First-principles data

Zr3N4 (trizirconium tetranitride) (Fd-3m); PBEsol; V/N: 13 Å^3/atom [experiment: Zr3N4 (I-43d): volume 10.94 Å³/atom (diffraction)]
V2Mn (0001) surface (P-3m1), d_slab = 13.0 Å; LDA (VWN) (remark: doubtful); near-Fermi-level density of states (DOS, window half-width ≈ 0.2 eV): 0.992 states/eV per atom
zinc-blende SiGe (F-43m); PBE; lattice parameter a: 5.596 Å; ρ: 3.817 g cm⁻³; mean NN distance: 2.423 Å; mean interatomic distance between germanium and its 4 nearest neighbouring atoms: 2.423 Å
Hf3SnSi2Ge2O16 (Pmm2); vdW-DF-cx (remark: doubtful: it includes the strain energy of another functional's geometry); formation energy from the elements: -2.7 eV per atom
HfZr3TiN5 (R3m), V_N[0] center (site 1 of 5), 40-site supercell; r²SCAN+SOC; near-Fermi-level density of states (DOS, window half-width ≈ 0.4 eV): 0.323 states/eV per atom
diamond cubic elemental silicon (111) surface (Fd-3m), d_slab = 9.5 Å, hydrogen termination; PBE; calculated smallest direct gap: 1.745 eV [experiment: bulk Si (Fd-3m): smallest direct gap 3.4 eV (298 K, at Γ)]
Mg2CdHg2S2Te3 (010) surface (Cm), d_slab = 8.7 Å; LDA; mean NN distance: 2.556 Å; film thickness measured between the outermost atomic centers: 7.438 Å; minimum distance between any two atoms: 2.374 Å
indium monoantimonide-I; r²SCAN+rVV10; V/N: 35 Å^3/atom [experiment: volume 34.12 Å³/atom (diffraction)]
WMoN2 (P3m1), neutral N vacancy (next to 1 Mo and 3 W), 36-atom cell, from the pure elements; r2SCAN; formation enthalpy: 1.3 eV
SrCu2S2 (100) surface (I4/mmm), d_slab = 11.2 Å; PBEsol; electron affinity: 3.5 eV
Cu2GeTe3 (copper germanium telluride) (Imm2), (100) surface plane, d_slab = 6.4 Å; r2SCAN; work function Φ: 5.2 eV
CrHf2CN2 (P3m1), V_Hf[0] center (next to 3 C and 3 N), 24-atom supercell, elemental reference states; MACE-MPA-0 (machine-learned potential); formation enthalpy: 3.8 eV
TaNbPt2SSe7 (Pm); MS2; calculated band gap E_g: 0.0 eV
CdHg2Se3 (P3m1); PET-MAD-S 1.6 (machine-learned potential); V/N: 29 Å^3/atom
ZrS (zirconium monosulfide) (P63/mmc), (10-10) surface plane, d_slab = 11.6 Å; LDA (remark: doubtful: it includes the strain energy of another functional's geometry); E_surf: 1.5 J/m^2
HfO2 (hafnium dioxide) (P42/nmc), N_O center, 25% N doping, +1% biaxial strain in the (001) plane; PBE; M_tot per cell: 1 μ_B; largest on-site spin moment: 0.504 μ_B
CsRbSnBr6 (110) surface (F-43m), d_slab = 11.8 Å; PBE+D3(BJ); valence band maximum below the vacuum level: 6.3 eV
Ba2GeSi, slab cut parallel to the (010) plane, around 8 Å in thickness, indices relative to the ordered structure's axes, outermost Si exchanged for Sb; PBEsol; work function Φ: 3.2 eV
MoSi2-type Hf2Cu (I4/mmm), Sc_Hf center, 1 in every 18 substituted; PET-OMat-S (machine-learned potential); substitution energy: 0.2 eV
MnFe (110) surface (P4/mmm), d_slab = 8.6 Å; PBE (remark: doubtful: it includes the strain energy of another functional's geometry); E_surf: 3.4 J/m^2
α-NiS (P63/mmc), (10-10) surface, 12.0 Å film; LDA; calculated band gap E_g: 0.0 eV [experiment: bulk NiS (hexagonal NiAs-type, low-temperature phase, P63/mmc): band gap 0.15 eV (single crystal, optical reflectivity)]
ZrTiSi2 (100) surface (Pmn21), d_slab = 7.5 Å; PBE; near-Fermi-level density of states (DOS, window half-width ≈ 0.2 eV): 0.599 states/eV per atom
Sb6STe8 (P-1), neutral Sb vacancy (next to 6 Te), 30-atom cell, from the pure elements; PET-OMat-S+D3(BJ) (machine-learned potential); formation enthalpy: 1.1 eV
SnPbSeTe (I-4m2); HSE03 (remark: doubtful: it includes the strain energy of another functional's geometry); Pb2SeTe–Sn2SeTe mixing energy (P4/mmm endmembers as reference): 3.889 meV/atom
SnGe3 (001) surface (C2/m), d_slab = 14.3 Å, hydrogen termination; r2SCAN (remark: doubtful: it includes the strain energy of another functional's geometry); γ (relative to bulk and molecular H2): 0.665 J/m^2
wurtzite MgO (P63mc), Ga substituting for Mg, 1 in 18; PBEsol; lattice parameter a: 3.296 Å; length of lattice vector c: 5.089 Å; mean distance between the dopant and its 4 nearest neighbours: 1.911 Å; atomic volume change ΔΩ/Ω_0: 1.178 %
Ag3In2BiO6 (C2/m), Bi_i[0] center, 36-atom supercell, elemental reference states; LDA (remark: doubtful: it includes the strain energy of another functional's geometry); formation enthalpy: 1.6 eV
covellite cupric sulfide (P63/mmc); PBEsol; near-Fermi-level density of states (DOS, window half-width ≈ 0.4 eV): 0.325 states/eV per atom
alpha-elemental iron (110) surface, d_slab = 5.9 Å; PBE; work function Φ: 4.9 eV [experiment: work function 5 eV (single crystal, (110) face, clean surface)]
InGaTe5 (100) surface (I-4), d_slab = 15.9 Å; PBE; valence band maximum below the vacuum level: 4.8 eV
Ni (Fm-3m), (110) surface, 9.9 Å film; PBE; mean NN distance: 2.418 Å; film thickness measured between the outermost atomic centers: 8.502 Å; minimum distance between any two atoms: 2.387 Å
InAlGaSe2S, sheet; PBEsol; calculated band gap E_g: 2.1 eV